Experiment gives ScNbO4 (monoclinic wolframite-type, P2/c) a band gap of 4.8 eV (powder, UV-vis diffuse reflectance). At the HSE06 level, ScNbO$_{4}$ (scandium niobate) (P2$_{1}$/c, #14) shows a theoretical band gap of 3.6 eV. According to r2SCAN, Be$_{4}$C$_{4}$SiZn (P$\bar{4}$m2, #115) has a theoretical band gap of 0.0 eV. At the HSE06 level, In2AsP (I-42d) shows a theoretical band gap of 0.8 eV. According to PBEsol, CaF$_{2}$H$_{3}$La (P$\bar{4}$m2, #115) has a theoretical band gap of 2.6 eV. According to r2SCAN+rVV10, Ba(IO$_{3}$)$_{2}$ (barium iodate) (Cc, #9) has a theoretical band gap of 4.0 eV. According to HSE06, ordered inverse spinel magnesium gallate (P4$_{1}$22, #91) has a theoretical band gap of 4.8 eV. At the HSE06 level, B$_{2}$BeS$_{4}$ (Pc, #7) shows a theoretical band gap of 3.7 eV. At the r2SCAN level, Ba$_{3}$In$_{2}$Te$_{4}$ (P$\bar{3}$m1, #164) shows a theoretical band gap of 1.2 eV.